Formula  Symmetry  Case  measured  Functional  Remark  Result
InSiTe3  P-31m  sheet, 1 layer  -  rev-vdW-DF2  -  hole effective mass (harmonic mean over directions) 0.324 mₑ
Ba4SrAu2O8  I4/mmm, no. 139  Ba_i×, 30-atom cell, chemical potentials of the pure elements  -  MACE-MPA-0 (machine-learned potential)  -  E_form -0.53 eV
SrMg9Y2  R-3m, no. 166  Mg_Y×, 48 atoms per supercell  -  AM05  -  DOS within ~0.4 eV of E_F 0.787 states/eV per atom
CoPdNi2Te6  R3, no. 146  Cu_Ni (next to 1 Pd and 6 Te), 1 in every 6 substituted  -  GGA-PBEsol  -  cell parameter a 6.809 angstrom; cell length c 15.81 angstrom; doped-site bond distance d_avg, averaged over the 7 nearest neighbours 2.688 angstrom; relative change in mean atomic volume 0.727 %
TiPt6Ga  P4/mmm, no. 123  V_Pt× (next to 8 Pt and 4 Ti), 32-atom cell, chemical potentials of the pure elements  -  r2SCAN+SOC  doubtful  E_form 1.81 eV
ordered In0.5Al0.5P0.5As0.5  P-4m2, no. 115  Ge_P, 1 in every 8 substituted  -  r²SCAN  -  cell parameter a 4.080 angstrom; cell length c 11.73 angstrom; doped-site bond distance d_avg, averaged over the 4 nearest neighbours 2.542 angstrom; relative change in mean atomic volume 0.864 %
Mg2Hg5Te7  Cm, no. 8  V_Te× (site 1 of 7), 42 atoms per supercell  -  HSE  -  computed widest band gap in the vicinity of the Fermi level 0.439 eV; computed energy gap between occupied and unoccupied states 0.439 eV
FePt3Cu2(010) surface  Cmmm, no. 65  5.8 Å thick film  -  r²SCAN  -  WF 5.10 eV
hafnium oxide(010) surface  Pmn2_1, no. 31  10.2 Å thick film  -  HSE  -  ionization energy 8.95 eV
ordered TaMo0.5W0.5S4  Pmm2, no. 25  -  -  HSE06+D3(BJ)  -  formation energy -1.15 eV per atom
Pd8InGa2(001) surface  Immm, no. 71  12.1 Å thick film  -  r²SCAN  -  WF 4.82 eV
Co3Si2Ge  P-3m1, no. 164  -  -  GGA-PBEsol  -  magnetic moment per atom 0.26 μB per atom
Hf2Nb2CN2  Imm2  -  -  PET-OMat-S (machine-learned potential)  -  lowest optical-branch frequency at the BZ center (negative for an imaginary mode) 132.2 cm-1
Ga2Al3BN6  R3  neutral Al vacancy, 48-atom cell, from the pure elements  -  optB88-vdW  doubtful: it includes the strain energy of another functional's geometry  E_form 8.95 eV
NbPdZn2  -  (110) film, about 8 Å thick (on the ordered crystal's own axes), with Ta for the outermost Nb  -  BLYP  -  DOS within ~0.2 eV of E_F 0.682 states/eV per atom
Mg4Ag5Zn  P4/mmm  (110) surface, 4.6 Å film  -  r²SCAN  -  nearest-neighbor distance averaged over all atoms 2.778 angstrom; separation of the film's two opposite outermost atomic planes 2.721 angstrom; minimum nearest-neighbour distance 2.749 angstrom
YMnAu4  -  (110)-oriented film, thickness: approx. 8 Å  -  HSE  -  magnetic moment per atom 0.79 μB per atom
Ag2HgSnSe2Te2  Fmm2, no. 42  -  -  r2SCAN+rVV10  doubtful: the average over energy may be far from the value at the Fermi level itself, and can even change the other way  DOS within ~0.4 eV of E_F 0.124 states/eV per atom
Ni3Au3InSn5  P3m1, no. 156  V_Au× (site 2 of 3), 36 atoms per supercell  -  r²SCAN  -  average nearest-neighbor outward relaxation at the defect site -0.083 angstrom; maximum host-atom displacement 0.109 angstrom
baryte (barium sulfate)  -  (001)-oriented surface, 7.1 Å thick film  -  HSE  -  electron affinity χ 1.08 eV
Mg2Ga  P-62m, no. 189  Cd_Mg (next to 6 Ga and 6 Mg), 1 in every 24 substituted  -  r²SCAN  -  cell parameter a 5.472 angstrom; cell length c 4.626 angstrom; doped-site bond distance d_avg, averaged over the 12 nearest neighbours 3.094 angstrom; relative change in mean atomic volume 0.226 %
GeAsSe  C2/m  sheet, 1 layer  -  r2SCAN+D3(BJ)-ATM  -  electron affinity χ 4.04 eV
HfZrMoZn  P4mm  (110) surface, 11.9 Å film  -  HSE12+SOC  doubtful: it includes the strain energy of another functional's geometry  surface formation energy 2.11 J m⁻²
CsK2I3  I4/mmm, no. 139  -  -  AM05  -  computed energy band gap 3.90 eV
Ti6CSb2  P-62m  neutral N interstitial, 27-atom cell  -  r²SCAN  -  DOS within ~0.4 eV of E_F 0.721 states/eV per atom
MnFeAl2  Fm-3m, no. 225  V_Al×, 32 atoms per supercell  -  r²SCAN  -  DOS within ~0.4 eV of E_F 0.522 states/eV per atom; spin polarization near E_F -38.86 %; maximum local spin moment 3.431 μB
Pd7GaAs2  I4/mmm  (100) surface, 5.9 Å film  -  r²SCAN  -  DOS within ~0.2 eV of E_F 0.392 states/eV per atom
TiPdIn(10-10) surface  P-62m, no. 189  4.4 Å thick film  -  r²SCAN  doubtful  surface formation energy 1.41 J m⁻²
CeCo4B4-type YRh4B4  -  Ga_B, 1 in every 16 substituted  -  r²SCAN  -  cell parameter a 5.357 angstrom; cell length c 7.466 angstrom; mean distance between the dopant and the closest atom 2.129 angstrom; relative change in mean atomic volume 2.468 %
NbMo  -  (110)-oriented film, around 9 angstroms thick, outermost niobium swapped out for titanium  -  r²SCAN  doubtful  DOS within ~0.2 eV of E_F 1.140 states/eV per atom
GaBiO4  Cmmm  (100) surface, 9.9 Å film  -  GGA-PBEsol  -  computed energy band gap 0.00 eV
hexagonal HoH3O3  -  -  volume = 8.63 Å³/atom (diffraction)  GGA-PBEsol  -  average volume per atom 8.4 Å3/atom